First-principles data

AlB2-type LuB2 by AM05 -> volume 10.9 Å³/atom [experimental value: volume 11.26 Å³/atom (diffraction)]
tetragonal BiOBr in P4/nmm, #129 by r2SCAN0 -> volume 21.6 Å³/atom [experimental value: volume 20.64 Å³/atom (diffraction)]
Heusler Mn2VGa in Fm-3m by HSEsol -> volume 14.4 Å³/atom [experimental value: volume 14.15 Å³/atom (diffraction)]
K2NiF4-type Sr2RuO4 by optB86b-vdW -> volume 13.6 Å³/atom [experimental value: volume 13.60 Å³/atom (diffraction)]
L21-Ni2TiAl by DFT-r2SCAN -> volume 12.6 Å³/atom
3R-CuFeO2 by LAK -> volume 11.8 Å³/atom [experimental value: volume 11.41 Å³/atom (diffraction)]
alpha-V2C by r2SCAN+rVV10 -> volume 10.7 Å³/atom [experimental value: volume 10.99 Å³/atom (diffraction)]
NaCl-type TbN by DFT-PBE -> volume 15.1 Å³/atom [experimental value: volume 15.01 Å³/atom (diffraction)]